Simulation summary

formula	symmetry	case	theory	remark	result	experimental value
cubic cesium lead fluoride	-	at p = 2 GPa	PBE+D3(BJ)	-	hole mass (harmonic mean over directions) 0.325 m_e	-
alpha-lead(II) oxide	-	-	rev-vdW-DF2	-	hole mass (harmonic mean over directions) 2.828 m_e	-
cubic potassium niobate	-	-	r²SCAN	doubtful	hole mass (harmonic mean over directions) 1.471 m_e	-
HfZr3O8	C222	+3% biaxial strain in the (100) plane, other dimensions held	PBE	doubtful	hole mass (harmonic mean over directions) 2.224 m_e	-
indium gallium aluminum arsenide InGaAl4As6	C222	(001) biaxial strain, ε = -1.2%	r²SCAN	-	hole mass (harmonic mean over directions) 0.237 m_e; energy relative to the unstrained cell 2.495 meV/atom; mean in-plane stress, positive in tension -1.406 GPa	-
InScGaAlSe6	R3	-	PBEsol	doubtful	hole mass (harmonic mean over directions) 0.684 m_e	-
cadmium sulphide	P63mc	-	PBEsol	-	hole mass (harmonic mean over directions) 0.292 m_e	CdS (wurtzite, P63mc): hole mass 0.8 m_e
GeTi2O6	C222	-	r²SCAN	doubtful	hole mass (harmonic mean over directions) 2.337 m_e	-
ordered SnS1.5Se0.5	Imm2	-2.4% strain applied along the [100] axis	PBEsol	doubtful	hole mass (harmonic mean over directions) 0.418 m_e	-
ordered Ga0.25Al0.75N	C2/m	-	AM05	-	hole mass (harmonic mean over directions) 0.650 m_e	-
Pb4SSeTe2	Pm	-	LDA	doubtful: the gap is so narrow that the bands may be inverted	hole mass (harmonic mean over directions) 0.134 m_e	-
orthorhombic perovskite barium metaplumbate	-	-	GLLB-SC	doubtful	hole mass (harmonic mean over directions) 0.741 m_e	-
tetragonal tungsten(VI) oxide	P4/ncc	-	PBE	doubtful	hole mass (harmonic mean over directions) 2.326 m_e	-
rhombohedral molybdenum disulphide	-	-	r²SCAN	-	hole mass (harmonic mean over directions) 0.648 m_e	MoS2 (2H, P63/mmc): hole mass 0.8 m_e (in the basal plane, 20 K, ARPES)
ordered CdS0.5Se0.5	R3m	-	PBE	-	hole mass (harmonic mean over directions) 0.203 m_e	-
lead tin hafnium oxide Pb2SnHfO6	P4/mmm	-	optB88-vdW	doubtful	hole mass (harmonic mean over directions) 1.605 m_e	-